First-principles data

Within r2SCAN+U, KNiCrF6 (space group P4mm) is found to have a volume per atom of 13.7 A^3/atom.

Within r2SCAN+U, Fe2CrO6 (space group C2) is found to have a volume per atom of 16.3 A^3/atom.

Within DFT-HSE06, BaBiO3 (space group Pm-3m) is found to have a volume per atom of 16.5 A^3/atom. Experimentally, BaBiO3 (C2/m) has a volume of 16.35 Å³/atom (diffraction).

Within DFT-r2SCAN, Ba2CoTaO6 (space group I4/mmm) is found to have a volume per atom of 13.3 A^3/atom.

Within DFT-r2SCAN, CaAlO(BO3) (space group Pnma) is found to have a volume per atom of 10.2 A^3/atom. Experimentally, CaAlO(BO3) (Ccc2) has a volume of 12.89 Å³/atom (diffraction).

PrInN2 (space group Pna21) was studied in DFT-PBEsol, where its volume per atom equals 17.9 A^3/atom.

Within DFT-r2SCAN, Ce2Ni21B6 (space group Fm-3m) is found to have a volume per atom of 10.3 A^3/atom. In experiments on Ce2Ni21B6 (Fm-3m), the volume is 10.50 Å³/atom (diffraction).

Within DFT-r2SCAN, Tl3CrMoCl9 (space group R3m) is found to have a volume per atom of 26.5 A^3/atom.

Within r2SCAN+U, gadolinium chromite (GdCrO3) (space group Imma) is found to have a volume per atom of 11.2 A^3/atom. Experimentally, GdCrO3 (Pnma) has a volume of 11.13 Å³/atom (diffraction).

Within DFT-PBE, CaNiSi2 (space group Cmcm) is found to have a volume per atom of 17.1 A^3/atom.

Within r2SCAN+rVV10, KAgPdF6 (space group P312) is found to have a volume per atom of 16.6 A^3/atom.

Sr2FeO2(BO3) (space group Ima2) was studied in r2SCAN+U, where its volume per atom equals 12.1 A^3/atom.

MoAl5 (space group R-3c) was studied in DFT-r2SCAN, where its volume per atom equals 15.2 A^3/atom. When MoAl5 (R-3c) is measured, the volume is 15.47 Å³/atom (diffraction).

Within DFT-PBE, KBaVS4 (space group P21/m) is found to have a volume per atom of 29.7 A^3/atom.

Within DFT-r2SCAN, FePt2Zn (space group I4/mmm) is found to have a volume per atom of 14.1 A^3/atom.

Within r2SCAN+rVV10, K2TlBiCl6 (space group Fm-3m) is found to have a volume per atom of 35.8 A^3/atom.

MgZr3Te6 (space group R-3) was studied in DFT-r2SCAN, where its volume per atom equals 29.4 A^3/atom.

Within DFT-HSE06, Na2SiN2 (space group Ibam) is found to have a volume per atom of 12.4 A^3/atom.

TlY2O3Cl3 (space group P-3m1) was studied in r2SCAN+rVV10, where its volume per atom equals 19.1 A^3/atom.

Within DFT-r2SCAN, CaZn2Ge2 (space group I4/mmm) is found to have a volume per atom of 19.2 A^3/atom. Experimentally, CaZn2Ge2 (I4/mmm) has a volume of 19.23 Å³/atom (diffraction).

Within r2SCANh, CuZn2GaSe4 (space group P-42m) is found to have a volume per atom of 22.2 A^3/atom.

MgHfN2 (space group I41/amd) was studied in DFT-r2SCAN, where its volume per atom equals 11.2 A^3/atom.

Within DFT-r2SCAN, TlCr3Se5 (space group C2/m) is found to have a volume per atom of 22.4 A^3/atom.

Within r2SCAN+U, Na4Cr3F12 (space group P42/n) is found to have a volume per atom of 12.6 A^3/atom.

Within DFT-r2SCAN, CuAlSi2N4 (space group Pc) is found to have a volume per atom of 9.9 A^3/atom.

Within DFT-PBE, BiSeCl (space group Pnma) is found to have a volume per atom of 32.0 A^3/atom.

MoTe2 (space group P21/m) was studied in r2SCAN+D4, where its volume per atom equals 26.3 A^3/atom. Experimentally, MoTe2 (P63/mmc) has a volume of 24.96 Å³/atom (diffraction).

Within DFT-PBE, ZnZr(BO3)2 (space group P-31c) is found to have a volume per atom of 10.3 A^3/atom.

Within DFT-r2SCAN, NaZn4As3 (space group R-3m) is found to have a volume per atom of 20.2 A^3/atom. When NaZn4As3 (R-3m) is measured, the volume is 20.61 Å³/atom (200 K, diffraction).

Within DFT-r2SCAN, Mn3Ti2O8 (space group C2/m) is found to have a volume per atom of 11.0 A^3/atom.

Within DFT-r2SCAN, MoP6 (space group Cmmm) is found to have a volume per atom of 17.1 A^3/atom.

Within DFT-r2SCAN, FePd2Se2 (space group Ibam) is found to have a volume per atom of 16.7 A^3/atom.